DFT results

| Formula | Space group | System | Method | Cell volume per atom [Å³ per atom] | measured |
|---|---|---|---|---|---|
| GaSb<sub>4</sub>P<sub>2</sub>As<sub>3</sub> | #119 | - | r²SCAN+rVV10 | 27 | - |
| LiHF | #12 | - | PET-MAD-S 1.6 (machine-learned potential) | 9 | - |
| ordered In<sub>0.5</sub>Ga<sub>0.5</sub>S<sub>0.5</sub>Te<sub>0.5</sub> | #1 | - | r²SCAN+D3(BJ) | 28 | - |
| W<sub>2</sub>NbC<sub>2</sub>Si | #38 | - | MACE-MPA-0 (machine-learned potential) | 12 | - |
| B2 PdCu | Pm-3m | - | r2SCAN | 13 | volume 13.34 Å³/atom (diffraction) |
| Ca<sub>2</sub>ZrSnN<sub>4</sub> | #10 | at 2 GPa | MACE-MPA-0 (machine-learned potential) | 13 | - |
| Y<sub>2</sub>SbSe | #12 | - | r²SCAN+SOC | 27 | - |
| YGeS | P4/nmm | - | HISS | 21 | - |